Lu2ScIn9 (P-3m1) | PET-OMAD-S (machine-learned potential) | cell volume per atom: 22.8 Å3/atom
Ca₃PBi (P6̄m2, No. 187) | AM05 | cell volume per atom: 35.9 Å3/atom
SnGeSi4N8 (Pm), +1.6% biaxial strain in the (001) plane | PET-OMAD-S (machine-learned potential) | cell volume per atom: 11.9 Å3/atom
PtAl2 (I4/mmm) | DFT-r2SCAN | cell volume per atom: 15.0 Å3/atom; vs observed: PtAl2 (Fm-3m): volume = 17.20 Å³/atom (diffraction)
MnPtNi₆ (P4/mmm, No. 123) | DFT-PBE | cell volume per atom: 11.8 Å3/atom
LiPdIn₂ (Fm3̄m, No. 225) | DFT (LDA) | cell volume per atom: 16.7 Å3/atom
zinc-blende copper iodide | DFT-PBE | cell volume per atom: 28.0 Å3/atom; vs observed: volume = 27.74 Å³/atom (diffraction)
InAlAsP (R3m, No. 160) | DFT (LDA) | cell volume per atom: 23.6 Å3/atom